{"compound": "ordered PdGe0.5Si0.5", "space_group": "P21/m", "method": "DFT (PBEsol)", "average nearest-neighbor distance at the 10-coordinate Pd site [Å]": 2.690}
{"compound": "Pb2SnGeF8", "space_group": "P4mm", "system": "on the lattice of Ca2SnGeF8", "method": "rVV10", "calculated direct band gap [eV]": 3.306}
{"compound": "Mo2CoNiSi2", "space_group": "R-3m", "system": "+0.75% uniaxial strain along [11-20]", "method": "DFT (PBEsol)", "c [Å]": 18.70, "ρ_calc [g/cc]": 7.091, "mean NN distance [Å]": 2.372, "shortest bond length from Ni to its first coordination sphere [Å]": 2.364, "longest center-to-vertex distance in the Ni coordination polyhedron [Å]": 2.417, "average transverse strain [%]": -0.286}
{"compound": "Mg3FeTe4", "space_group": "P-4m2", "method": "DFT (LDA)", "mean density of states in a window of roughly ±0.4 eV centred on EF [states/eV per atom]": 0.414, "largest single-site spin moment (m_max) [μ_B]": 2.690}
{"compound": "Sc3Mn3Ge2Si", "space_group": "P-62m", "method": "DFT (PBE)", "largest single-site spin moment (m_max) [μ_B]": 2.280}
{"compound": "MoSTe", "space_group": "R3m", "method": "optB88-vdW", "remark": "without LO-TO splitting", "highest Γ-point phonon frequency [cm^-1]": 400}
{"compound": "Zn2HfSnO6", "space_group": "R3", "system": "-0.8% biaxial strain in the (11-20) plane", "method": "DFT (PBE)", "E_strained − E_unstrained [meV/atom]": 1.287, "mean biaxial stress (tension positive) [GPa]": -2.186}
{"compound": "Mg3Zn3W2N8", "space_group": "Pm", "system": "+3% biaxial strain in the (001) plane", "method": "vdW-DF-cx", "calculated direct band gap [eV]": 3.042}
{"compound": "Ba2YBiO6", "space_group": "P4/mmm", "system": "P4/mmm order with 67% unlike pairs", "method": "DFT (PBEsol)", "configurational energy (Fm-3m ordering taken as zero) [meV/atom]": 40.86}
{"compound": "TaIrO4", "space_group": "P21/c", "system": "at 5 GPa", "method": "DFT (r2SCAN)", "calculated band gap Eg [eV]": 0.6}
{"compound": "ordered PbS0.375Se0.625", "space_group": "Pm", "method": "rev-vdW-DF2", "remark": "doubtful", "orientationally averaged effective hole mass (harmonic average) [m0]": 0.127}
{"compound": "NiAl", "space_group": "P4/nmm", "method": "PET-OMat-S (machine-learned potential)", "cell volume per atom [Å^3/atom]": 13, "lab value": "NiAl (Pm-3m): volume 11.96 Å³/atom (diffraction)"}
{"compound": "ZrSnSe4", "system": "two-dimensional structure, -0.8% biaxial strain in its plane", "method": "DFT (LDA)", "E_vac − EF [eV]": 5.9}
{"compound": "ScGaY2N4", "space_group": "P-42m", "method": "PBEsol0", "calculated band gap Eg [eV]": 2.3}
{"compound": "KPrH2", "space_group": "P-3m1", "system": "at 1.5 GPa", "method": "LDA (VWN)", "net spin moment [Bohr magnetons per atom]": 0.6}
{"compound": "Mg3Zn3Al4N8", "space_group": "C2", "system": "+1.5% uniaxial strain along [010]", "method": "DFT (LDA)", "calculated band gap Eg [eV]": 1.9}
{"compound": "Ag2AuCl3", "space_group": "P-3m1", "method": "PET-OMat-S (machine-learned potential)", "min. optical phonon freq. at Γ (imag. as negative) [cm^-1]": -89.28}
{"compound": "zincblende GaP", "space_group": "F-43m", "method": "PBE+D3", "cell volume per atom [Å^3/atom]": 20, "lab value": "volume 20.24 Å³/atom (diffraction)"}
{"compound": "VTaGe4", "space_group": "Pmc21", "method": "PET-OMat-S (machine-learned potential)", "min. optical phonon freq. at Γ (imag. as negative) [cm^-1]": 77.70}
{"compound": "3C-AlN", "system": "-0.75% uniaxial strain along [111]", "method": "GW (G0W0@PBE)", "calculated direct band gap [eV]": 5.588, "lab value": "AlN (F-43m): smallest direct gap 5.93 eV (film, spectroscopic ellipsometry)"}
{"compound": "In5Al2N7", "space_group": "C2", "system": "-0.8% biaxial strain in the (001) plane", "method": "DFT (PBEsol)", "average electron effective mass [m0]": 0.08}
{"compound": "ZrMoRu2N2", "space_group": "P4mm", "system": "at 6 GPa", "method": "DFT (LDA)", "a [Å]": 2.946, "c [Å]": 8.311, "ρ_calc [g/cc]": 9.610, "mean NN distance [Å]": 2.045, "shortest bond length from Zr to its first coordination sphere [Å]": 2.133, "longest center-to-vertex distance in the Zr coordination polyhedron [Å]": 2.133}
{"compound": "rocksalt VC", "system": "at 3 GPa", "method": "DFT (PBEsol)", "mean density of states in a window of roughly ±0.2 eV centred on EF [states/eV per atom]": 0.543, "average vF [10⁵ m/s]": 4.808, "isotropic shear modulus μ (Hill approximation) [GPa]": 226.6, "Young's modulus E in the Hill approximation [GPa]": 555.5, "elastic tensor component C11 [GPa]": 723.7, "elastic tensor component C12 [GPa]": 144.6, "lab value": "VC (Fm-3m) at ambient pressure: shear modulus 157 GPa (298 K), Young's modulus 422 GPa"}
{"compound": "Ca2HgH6", "space_group": "I4/mmm", "method": "LAK", "mean density of states in a window of roughly ±0.2 eV centred on EF [states/eV per atom]": 0.051}